We ran PBE on a 2D form of boron antimonide (BSb) and found that its theoretical minimum direct band gap is 0.323 eV.

When orthorhombic V$_{2}$TlO$_{5}$ (Pmn2$_{1}$) is calculated with PBE+U, the theoretical lowest unoccupied minus highest occupied band energy on the Brillouin-zone sampling grid (can exceed the band gap, 0 if smaller than 0.1 eV) is 1.42 eV.

We ran PBEsol on cubic VFe$_{2}$Hf (Fm-3m) and found that its theoretical E$_{g}$ is 0.0 eV.

When Nb2CN (Pmmm) (Pmmm order) is calculated with SevenNet-l3i5 (machine-learned potential), the cell volume per atom is 11 Å3/atom.

When trigonal W$_{4}$S$_{7}$Se (P3m1) (under 1 GPa) is calculated with PBE, the theoretical E$_{g}$ is 0.7 eV.

When hexagonal InCuSc$_{2}$O$_{4}$ (P-6m2) is calculated with r2SCAN, the bulk modulus B is 138 GPa.

When cubic Lu$_{3}$ZrSe$_{4}$ (Pm-3m) is calculated with PBE, the cell volume per atom is 22 Å3/atom.

When trigonal B$_{2}$NP (P3m1) (+1% (11-20) biaxial strain) is calculated with GFN1-xTB (tight binding) (remark: without LO-TO splitting), the highest-frequency Γ mode without LO–TO splitting is 914 cm^-1.

We ran PBEsol on orthorhombic MgSc$_{2}$V$_{2}$Cd (Cmmm) (+0.8% (001) biaxial strain) and found that its longest V bond length in the first coordination shell is 2.880 angstrom and its lattice strain Δd/d$_{0}$ of the (001) planes is -0.963 %.

When CeYCo4Si4 (C2/m) (-1% biaxial strain in the (001) plane) is calculated with LDA, the theoretical E$_{g}$ is 0.0 eV.

When orthorhombic InSbSe$_{3}$ (Immm) is calculated with MACE-MPA-0 (machine-learned potential), the lowest zone-center optical phonon frequency (negative if imaginary) is -85.16 cm^-1.

When orthorhombic zirconium germanate (ZrGeO$_{4}$) (Cmmm) is calculated with PBEsol, the isotropic shear modulus μ (Hill approximation) is 107.0 GPa, the Hill Young's modulus E$_{H}$ is 275.9 GPa, the Poisson's ratio ν$_{H}$ in the Hill approximation is 0.289, the longitudinal wave speed c$_{L}$ in a polycrystal is 7.978 km/s and the isotropic aggregate V$_{S}$ is 4.348 km/s.

When orthorhombic Ti$_{2}$ZrMoSi$_{4}$ (Pmm2) is calculated with r²SCAN+rVV10 (remark: doubtful: it includes the strain energy of another functional's geometry), the ΔE$_{f}$ is -0.4 eV/atom.

Experiment gives BaTiO3 (tetragonal, P4mm) a smallest direct gap of 3.05 eV (single crystal, 298 K, from k^2 extrapolation, optical absorption edge). When BaTiO3 (Amm2) is calculated with r2SCAN, the theoretical minimum direct band gap is 3.051 eV.

When orthorhombic Fe$_{3}$CoNi$_{8}$ (Pmmm) (-0.75% (100) biaxial strain) is calculated with PBEsol, the longest Fe bond length in the first coordination shell is 2.471 angstrom and the lattice strain Δd/d$_{0}$ of the (100) planes is 0.862 %.

When cubic Al$_{4}$MgZnO$_{8}$ (F-43m) (+1% (111) biaxial strain) is calculated with PBE, the average electron effective mass is 0.35 m_0.

We ran PBE on NaCl-type neodymium monoxide and found that its maximum local spin moment is 3.210 Bohr magnetons.

When KNaO (F-43m) (at 5 GPa) is calculated with PBE, the lattice parameter a is 5.875 angstrom, the mass per unit volume is 2.557 g/cm3, the avg. NN distance r$_{NN}$ is 2.544 angstrom, the shortest Na–X distance (X in the first shell) is 2.544 angstrom, the longest Na bond length in the first coordination shell is 2.544 angstrom and the relative volume change is -10.90 %.

When monoclinic Li$_{2}$FeO$_{3}$ (C2/m) is calculated with PBEsol, the lattice parameter a is 4.864 angstrom, the unit-cell parameter b is 8.416 angstrom, the lattice constant c is 4.951 angstrom, the mass per unit volume is 4.091 g/cm3, the avg. NN distance r$_{NN}$ is 1.922 angstrom and the cell angle beta (conventional cell) is 109.4 deg.

We ran PBEsol on hexagonal AlVN$_{2}$H (P-6m2) (+1% (0001) biaxial strain) and found that its net magnetic moment μ is 0.1 μB per atom.

We ran PET-MAD-S 1.6 (machine-learned potential) on cubic CaIn (Pm-3m) (+1% axial strain in the [111] direction) and found that its energy relative to the unstrained structure is 0.751 meV atom⁻¹ and its uniaxial stress (+ tensile, − compressive) is 0.825 GPa.

In the lab, CaPd5 (P6/mmm) shows a = 5.147, c = 4.224 Å (diffraction). We ran PBEsol on CaPd5 (P6/mmm) and found that its lattice parameter a is 5.257 angstrom, its lattice constant c is 4.385 angstrom, its mass per unit volume is 9.053 g/cm3, its avg. NN distance r$_{NN}$ is 2.709 angstrom, its shortest Ca–X distance (X in the first shell) is 3.035 angstrom and its longest Ca bond length in the first coordination shell is 3.423 angstrom.

We ran PBE on rock-salt TiN (Fm-3m) (+1% uniaxial strain along [001]) and found that its lowest zone-center optical phonon frequency (negative if imaginary) is 471.7 cm^-1.

When hexagonal Y$_{2}$InGaO$_{6}$ (P-6m2) ((0001) biaxial strain, ε$_{∥}$ = +3%, ε$_{⊥}$ = 0) is calculated with PBEsol, the direction-averaged hole mass m$_{h}$ (harmonic mean) is 1.136 m_0 and the direction-averaged in-plane stress σ$_{ip}$ (positive for tension) is 9.352 GPa.

We ran MACE-MPA-0 (machine-learned potential) on PbFCl-type SrFBr (strained +1.8% in shear between [001] and [110]) (remark: doubtful: it relaxed to a cell whose proportions differ from the given one's by over 8%) and found that its energy relative to the unstrained structure is 0.474 meV atom⁻¹ and its τ is 0.361 GPa.

We ran PBEsol on cubic cesium zirconium iodide (Cs$_{2}$ZrI$_{6}$) (Fm-3m) (-0.8% (001) biaxial strain) and found that its mass per unit volume is 4.894 g/cm3, its avg. NN distance r$_{NN}$ is 3.110 angstrom, its shortest I–X distance (X in the first shell) is 2.842 angstrom, its longest I bond length in the first coordination shell is 2.850 angstrom and its lattice strain Δd/d$_{0}$ of the (001) planes is 0.797 %.

We ran PW91 on orthorhombic SrPbO$_{2}$ (Pma2) and found that its average electron effective mass is 0.25 m_0.

We ran PBEsol on monoclinic GeSi$_{2}$N$_{4}$ (Pm) (-1.2% (001) biaxial strain) and found that its longest N bond length in the first coordination shell is 1.829 angstrom and its lattice strain Δd/d$_{0}$ of the (001) planes is 0.945 %.

We ran r2SCAN on cubic V$_{2}$Ni (Fm-3m) (under 12 GPa) and found that its DOS near E$_{F}$ (about ±0.2 eV) is 1.661 states/eV per atom and its Fermi velocity averaged over the Fermi surface is 2.564 10⁵ m/s.

When KScHf2O6 (Amm2) is calculated with PBEsol, the direction-averaged hole mass m$_{h}$ (harmonic mean) is 1.753 m_0.

When orthorhombic MgCdZnO$_{3}$ (Imm2) (+3% axial strain in the [100] direction) is calculated with GW (G0W0@PBE), the theoretical E$_{g}$ is 1.7 eV.

We ran PET-OMat-S (machine-learned potential) on orthorhombic Lu$_{2}$RhCoC$_{2}$ (Pmmm) (-0.75% (100) biaxial strain) and found that its energy relative to the unstrained structure is 1.820 meV atom⁻¹ and its direction-averaged in-plane stress σ$_{ip}$ (positive for tension) is -2.689 GPa.